When AuTlTe2 (No. 119) (at the lattice parameters of AgTlTe2) is calculated with PBE+SOC (remark: doubtful), the density of states within about 0.2 eV of the Fermi energy is 0.457 states/eV per atom.
We ran DFT (PBEsol) on CdZnO2 (P3m1) and found that its lattice parameter a is 3.372 Å, its unit-cell parameter c is 16.82 Å, its crystallographic density Dx is 6.308 g/cm^3 and its mean nearest-neighbour distance is 2.027 Å.
When Cr5B3 (No. 140) (under uniaxial strain of -3.6% in the [001] direction, other dimensions fixed) is calculated with DFT (PBE), the mean nearest-neighbour distance is 2.069 Å, the shortest Cr nearest-neighbour distance is 2.125 Å and the longest Cr bond length in the first coordination shell is 2.456 Å.
We ran DFT (PBEsol) on Ta2Nb3VN6 (P3m1) (P3m1 order with 5% unlike pairs) and found that its formation energy per atom is -1.34 eV atom⁻¹.
We ran SCAN on Hf3CN2 (No. 11) and found that its calculated band-gap energy is 0.00 eV.
When tritin tetranitride (No. 159) is calculated with DFT (PBEsol), the conduction-band effective mass is 0.10 m_e.
When TaRu3 (No. 221) is calculated with DFT-LDA, the density of states within about 0.2 eV of the Fermi energy is 1.133 states/eV per atom and the Fermi velocity averaged over the Fermi surface is 4.777 10⁵ m/s.
We ran r2SCAN meta-GGA on Ti2CNb (No. 166) (at 2 GPa) and found that its density of states within about 0.2 eV of the Fermi energy is 0.935 states/eV per atom and its Fermi velocity averaged over the Fermi surface is 2.955 10⁵ m/s.
We ran DFT (PBEsol) on In2Ga3AlAs6 (Cm) (+1.5% biaxial strain in the (001) plane) and found that its total energy per atom referenced to zero strain is 3.790 meV/atom and its mean in-plane stress σ∥ (positive = tensile) is 1.617 GPa.
When AlB3P4 (No. 25) is calculated with rev-vdW-DF2, the formation energy per atom is 0.08 eV atom⁻¹.
When ordered Ga0.8Al0.2N (No. 160) is calculated with optB88-vdW, the mh* (harmonic average over directions) is 0.409 m_e.
When SnZnS2 (No. 99) is calculated with vdW-DF-cx, the atomic volume is 21.8 Å3/atom.
We ran PET-OMAD-S (machine-learned potential) on hexagonal trisodium antimonide (No. 194) ((0001)-plane biaxial strain: -0.8%) and found that its lowest ω_opt(Γ) (< 0 if imaginary) is 46.48 cm-1.
We ran DFT (PBEsol) on SnGe3Se4 (Cmmm) and found that its formation energy per atom is -0.32 eV atom⁻¹.
We ran DFT (PBE) on silicon(IV) oxide (No. 5) ((001)-plane biaxial strain: +2%) and found that its atomic volume is 17.9 Å3/atom. As measured, unstrained SiO2 (P3221) has a volume of 12.56 Å³/atom (diffraction).
When SnMoO4F2 (Pmmm) (at 4 GPa) is calculated with DFT (PBE), the atomic volume is 15.2 Å3/atom.
When Zn3PSb (No. 25) ((001)-plane biaxial strain: +1.2%) is calculated with DFT (PBEsol) (remark: doubtful), the total energy per atom referenced to zero strain is 1.636 meV/atom.
We ran DFT (PBEsol) on Hg2Mg3S4Se (R3m) (+1% biaxial strain in the (0001) plane) and found that its lattice parameter a is 4.157 Å, its unit-cell parameter c is 49.35 Å, its crystallographic density Dx is 4.595 g/cm^3, its mean nearest-neighbour distance is 2.500 Å, its shortest Hg nearest-neighbour distance is 2.541 Å and its longest Hg bond length in the first coordination shell is 2.611 Å.
We ran DFT (PBEsol) on pyrite-type iron ditelluride (No. 205) (remark: doubtful) and found that its density of states within about 0.4 eV of the Fermi energy is 0.319 states/eV per atom.
We ran GFN1-xTB (tight binding) on ordered WS0.75Se1.25 (No. 156) ((0001)-plane biaxial strain: -1%) and found that its mh* (harmonic average over directions) is 0.855 m_e, its total energy per atom referenced to zero strain is 2.464 meV/atom and its mean in-plane stress σ∥ (positive = tensile) is -2.232 GPa.
When ordered WS1.25Se0.75 (No. 6) is calculated with GFN1-xTB (tight binding), the atomic volume is 17.7 Å3/atom.
We ran DFT (PBE) on cubic CsO4Cl ((111)-plane biaxial strain: +2.4%) (remark: without LO-TO splitting) and found that its ω_max(Γ) is 1019 cm-1.
We ran WC on ordered PbS0.6Se0.4 (No. 166) (remark: doubtful: it includes the strain energy of another functional's geometry) and found that its formation energy per atom is -0.55 eV atom⁻¹.
When Ti2NbVO8 (No. 71) is calculated with DFT (PBEsol), the density of states within about 0.4 eV of the Fermi energy is 0.362 states/eV per atom, the spin polarization near the Fermi level is 72.66 % and the largest local magnetic moment (spin contribution) is 1.196 Bohr magnetons.